formula; symmetry; system; functional; remark; result; experiment
IrAl15Bi8As8; C2; -; r2SCAN+rVV10; -; "ρ_calc 5.59 g/cm^3; energy relative to competing phases 212 meV atom⁻¹; cohesive energy per atom 3.58 eV/atom"; -
NaInSi2O6; C2/c; -; r2SCAN; -; mean atomic volume 11.6 Å^3/atom; volume = 11.59 Å³/atom (diffraction)
C₂CaO₆Sr(010) slab; Pmc2₁; -; r2SCAN+rVV10; a learned potential puts a cut that couldn't be used 0.13 J/m² lower; "depth of the conduction band minimum below the vacuum level in semilocal DFT 0.95 eV; semi-local DFT ionization potential (IP) 6.40 eV"; -
CdGaSbTe; R3m; interstitial Fe; the study of a defect (r2SCAN+rVV10, against HSE06's band edges); -; "mid-gap defect formation energy in the most favourable chemical-potential limit 1.92 eV; interstitial formation energy at mid-gap (elemental reference) 1.87 eV"; -